crystal	symmetry	functional	atomic volume [A^3/atom]	experiment
CdHg₅Se₃Te₃	P3m1	DFT-PBEsol	31.6	-
FeCo₅	P-62m	DFT-r2SCAN	10.9	-
CdI2-type titanium ditelluride	-	rev-vdW-DF2	26.5	volume 26.76 Å³/atom (diffraction)
ordered RbMgAs₀.₅Sb₀.₅	P4mm	N12	30.8	-
CsPdO₆Cl	P312	MACE-MPA-0+D3(BJ) (machine-learned potential)	16.0	-
BaHN	I4mm	PET-OMAD-S (machine-learned potential)	17.0	-
CdAlAsSe	R3m	PBEsol+D3(BJ)	24.4	-
WMo₂Pt	P4₂/mmc	DFT-PBEsol	15.3	-
LaRhTe	F-43m	OFR2	24.8	-
YInBr₆	C2	MACE-MPA-0+D3(BJ) (machine-learned potential)	32.6	-
Zr₄AuIn₃	P4/mmm	DFT-PBEsol	20.6	-
Ag6TeSe6	R-3m	DFT-r2SCAN	24.2	-